Computed values

Q: What does r²SCAN give for Mn2RuC6As6 [P-31m]?
A: The volume is 22.0 Å³ per atom.

In experiments on AgZnPO4 (P21/c), the volume is 14.08 Å³/atom (296 K, diffraction).
Task: estimate the MS0 result for silver zinc phosphate [I-4].
Answer: volume 14.4 Å³ per atom

Q: What does PET-OMat-S (machine-learned potential) give for Ta4Cr [I4/m]?
A: The volume is 17.0 Å³ per atom.

Q: What does LDA give for CaBi2S4 [C2/m]?
A: The volume is 26.8 Å³ per atom.

In experiments on AlAs (F-43m), the volume is 22.67 Å³/atom (diffraction).
Q: What does PBEsol give for zinc blende aluminium arsenide?
A: The volume is 22.8 Å³ per atom.

Experimentally, AlAsO4 (P3121) has a volume of 13.61 Å³/atom (173 K, diffraction).
Q: What does PBEsol give for aluminium arsenate [I-4]?
A: The volume is 16.5 Å³ per atom.

Q: What does MACE-MPA-0 (machine-learned potential) give for Na2LiRhCl6 [R3]?
A: The volume is 24.9 Å³ per atom.

Task: estimate the r²SCAN result for Au4CuSi [Cmmm].
Answer: volume 15.9 Å³ per atom

In experiments on unstrained WO3 (P21/c), the volume is 13.24 Å³/atom (diffraction).
Q: What does PBEsol give for monoclinic tungstic oxide [P21/c] (under uniaxial strain of +2% in the [010] direction)?
A: The volume is 13.8 Å³ per atom.

Q: What does LDA give for Ca2HgSi [Fm-3m]?
A: The volume is 23.1 Å³ per atom.

Q: What does PET-OMat-S (machine-learned potential) give for Cd2MgZn3Te6 [P1]?
A: The volume is 32.5 Å³ per atom.

Task: estimate the HSE06 result for Zr2AlC [R3m].
Answer: volume 17.2 Å³ per atom